{"formula": "C54 titanium disilicide", "sg": "Fddd, No. 70", "xc": "HSE06+D3", "V/N [Å^3/atom]": 13, "measured": "volume = 14.14 Å³/atom (diffraction)"}
{"formula": "spinel tritin tetranitride", "sg": "Fd-3m, No. 227", "xc": "r2SCAN+D4", "isotropic modulus of rigidity [GPa]": 109, "aggregate Young's modulus [GPa]": 274, "polycrystalline Poisson's ratio ν": 0.262, "elastic modulus C11 [GPa]": 288, "elastic modulus C12 [GPa]": 144, "elastic modulus C13 [GPa]": 144, "measured": "shear modulus = 64 GPa (γ, spinel, nanoindentation)"}
{"formula": "tetragonal thallium silver telluride TlAgTe2", "sg": "I-4m2, No. 119", "xc": "PBE0", "V/N [Å^3/atom]": 29, "measured": "volume = 29.23 Å³/atom (diffraction)"}
{"formula": "triclinic cesium copper sulfide CsCuS6", "sg": "P-1, No. 2", "xc": "revPBE", "remark": "it relaxed far from the starting structure", "calculated direct gap Eg^dir [eV]": 1.50, "measured": "band gap = 2.2 eV"}
{"formula": "manganese(II) metasilicate clinopyroxene", "xc": "B3LYP", "isotropic modulus of rigidity [GPa]": 41.9, "aggregate Young's modulus [GPa]": 106, "polycrystalline Poisson's ratio ν": 0.265, "elastic modulus C11 [GPa]": 93.5, "elastic modulus C12 [GPa]": 42.1, "elastic modulus C13 [GPa]": 57.3}
{"formula": "Ruddlesden–Popper Sr3Ti2O7", "sg": "I4/mmm, No. 139", "xc": "r2SCAN+D3", "cell parameter a [angstrom]": 3.889, "length of lattice vector c [angstrom]": 20.273, "measured": "a = 3.9, c = 20.4 Å (Ruddlesden-Popper)"}
{"formula": "monoclinic hexavanadium tridecaoxide", "sg": "C2/m, No. 12", "xc": "AM05", "local spin moment on V [μ_B]": 0.57, "local spin moment on O [μ_B]": 0.09}
{"formula": "α-cobalt metal", "sg": "P6_3/mmc, No. 194", "xc": "r2SCAN+rVV10", "magnetic moment [μB/atom]": 1.7, "measured": "saturation moment per atom = 1.72 μB (bulk)"}